Calculations on KCaClBr2 (space group Cmcm) with r²SCAN yield an electron effective mass of 0.77 m_e.

Calculations on Mg₃STe₂ (space group No. 156) with GGA-PBEsol yield a volume of 29.4 Å³/atom.

With HSE06, we obtain for Rb₂MgCdF₆ (space group No. 225) (+2% isotropic strain within the (001) plane) a density of 4.422 g/cm³, a mean distance to the nearest neighbour of 2.242 Å, a shortest distance from Rb to its first shell of neighbours of 3.023 Å, a longest distance from Rb to its first shell of neighbours of 3.071 Å and a strain normal to the (001) plane of -1.238 %.

Calculations on Ni3Zn (space group I4/mmm) with BEEF-vdW (remark: doubtful: it includes the strain energy of another functional's geometry) yield a formation energy of -0.10 eV/atom.

With r2SCAN+rVV10, we obtain for IrPt₂PdSi₄ (space group No. 6) (+2% isotropic strain within the (010) plane) a density of states within about 0.2 eV of the Fermi level of 0.213 states/eV per atom.

Calculations on Sn₄Si₇C (space group No. 156) with HSE06 yield a density of states within about 0.4 eV of the Fermi level of 0.075 states/eV per atom.

Calculations on In₈Al₂P₈BiSb (space group No. 6) (-2% isotropic strain within the (010) plane) with r²SCAN yield a longest distance from Bi to its first shell of neighbours of 2.838 Å.

With SG4, we obtain for Pt₄Ag₃Sn (space group No. 139) (+2.4% (110) biaxial strain, out-of-plane dimension fixed) (remark: doubtful: the k-mesh, or the interpolation on it, may be too coarse) a density of states within about 0.2 eV of the Fermi level of 0.369 states/eV per atom.

With LDA, we obtain for RbCaRhF₆ (space group No. 216) (remark: without LO-TO splitting) a highest zone-center phonon of 593 cm-1.

With GGA-PBEsol, we obtain for SrRuFeO₆ (space group No. 162) (remark: not the ground state; doubtful: the cells may be in different spin or electronic states, so their differences needn't come from the stated change) an energy relative to the P312 order of 42.55 meV/atom.

Calculations on Ga5Sb3N5As3 (space group Pm) with GGA-PBEsol yield a density of 6.293 g/cm³, a mean distance to the nearest neighbour of 2.018 Å, a lattice constant a of 8.337 Å, a lattice constant b of 3.190 Å, a lattice constant c of 10.39 Å and a β of the conventional cell of 105.7 °.

With PET-OMat-S (machine-learned potential), we obtain for AgHg₂InSe₂S₂ (space group No. 8) a shear modulus (Hill average) of 15.17 GPa, a Young's modulus (Hill average) of 40.97 GPa, a highest zone-centre vibration of the computed cell of 273.2 cm⁻¹, an energy relative to the Fmm2 order of -1.110 meV/atom, a Poisson's ratio (Hill average) of 0.351 and a longitudinal speed of sound in a polycrystal of 3.237 km/s.

Calculations on NbW₂S₃Te₃ (space group No. 8) (+2.4% isotropic strain within the (100) plane) with mBEEF yield a calculated band gap of 0.00 eV.

With HSEsol, we obtain for LaFeO₃ (space group No. 167) (spiral order, spins rotating in 90° steps) a largest spin moment on one atom of 3.914 μB. As measured, LaFeO3 (Pnma) has an ordered moment of 4 μB (for Fe, 290 K, neutron powder diffraction).

With BEEF-vdW, we obtain for SrHg₂InBi (space group No. 12) (+2% isotropic strain within the (010) plane) (remark: doubtful) an energy relative to the unstrained cell of 2.372 meV/atom.

With HSE06, we obtain for RbKCu₂H₄ (space group No. 216) a calculated smallest direct gap of 3.783 eV and a hole mass (harmonic mean over directions) of 0.701 m_e.